Simulation summary

Within DFT (PBE), the Ni-Be compound NiBe₃ (No. 221) is found to have a mean density of states in a window of roughly ±0.2 eV centred on E_F of 0.317 states/eV per atom and an average v_F of 8.252 10⁵ m/s.
Within DFT (r2SCAN), the Sc-Zr-Ga compound ScZrGa₂ (No. 47) (+2% biaxial strain parallel to (001), zero out-of-plane strain) is found to have a mean density of states in a window of roughly ±0.2 eV centred on E_F of 0.712 states/eV per atom and an average v_F of 3.753 10⁵ m/s.
Within WC, TaWO₄ (tantalum tungsten oxide) (No. 65) (remark: doubtful) is found to have a mean density of states in a window of roughly ±0.2 eV centred on E_F of 0.423 states/eV per atom.
rhombohedral trinickel disulphide was studied in DFT-LDA, where its mean density of states in a window of roughly ±0.2 eV centred on E_F equals 0.363 states/eV per atom.
Heusler Co₂MnSi (in the Co₂MnGa lattice) was studied in DFT (PBE), where its mean density of states in a window of roughly ±0.2 eV centred on E_F equals 0.314 states/eV per atom, its average v_F equals 5.040 10⁵ m/s, its spin polarization near the Fermi level equals 99.88 % and its highest spin magnetic moment among all atomic sites equals 2.916 μ_B. Experimentally, unstrained Co2MnSi (L21, Fm-3m) has an ordered moment of 3.6 μB (for Mn).
Within MS2, TiMoS₅ (titanium molybdenum sulfide) (No. 6) (in the HfMoS₅ lattice) (remark: doubtful) is found to have a mean density of states in a window of roughly ±0.2 eV centred on E_F of 0.349 states/eV per atom.
the Ag-Cu-Sn compound Ag₃Cu₃Sn₂ (No. 38) was studied in DFT (PBEsol), where its mean density of states in a window of roughly ±0.2 eV centred on E_F equals 0.265 states/eV per atom.
Within DFT (r2SCAN), the Hf-Mo-Sn compound Hf₃Mo₃Sn₂ (No. 155) (-1.2% isotropic strain within the (11-20) plane) is found to have a mean density of states in a window of roughly ±0.2 eV centred on E_F of 0.866 states/eV per atom, a ΔE vs. the undeformed cell of 3.961 meV per atom and a direction-averaged in-plane stress σ_ip (positive for tension) of -2.942 GPa.
Within RPBE, CrB-type yttrium monosilicide (No. 63) (+2.4% isotropic strain within the (100) plane) is found to have a mean density of states in a window of roughly ±0.2 eV centred on E_F of 0.584 states/eV per atom, an average v_F of 4.083 10⁵ m/s, a ΔE vs. the undeformed cell of 12.69 meV per atom and a direction-averaged in-plane stress σ_ip (positive for tension) of 3.703 GPa.
Within DFT (PBEsol), TaGe (F-43m) is found to have a mean density of states in a window of roughly ±0.2 eV centred on E_F of 0.805 states/eV per atom and an average v_F of 3.912 10⁵ m/s.
Within DFT (PBEsol), beta-cobalt monoaluminide (in the CoFe lattice) is found to have a mean density of states in a window of roughly ±0.2 eV centred on E_F of 0.382 states/eV per atom, an average v_F of 3.066 10⁵ m/s, a G_Hill of 136.0 GPa, a Young's modulus (Voigt–Reuss–Hill average) of 337.6 GPa, an elastic stiffness coefficient c11 of 353.2 GPa and an elastic stiffness coefficient c12 of 150.1 GPa. As measured, unstrained CoAl (B2, Pm-3m) has a Young's modulus of 294 GPa.
Within LAK, the Fe-Ni compound FeNi₃ (No. 65) (in the PdNi₃ lattice) is found to have a mean density of states in a window of roughly ±0.2 eV centred on E_F of 0.708 states/eV per atom, an average v_F of 3.767 10⁵ m/s, a spin polarization near the Fermi level of -62.09 % and a highest spin magnetic moment among all atomic sites of 3.171 μ_B. As measured, unstrained FeNi3 (Pm-3m) has an ordered moment of 2.75 μB (for Fe, neutron diffraction).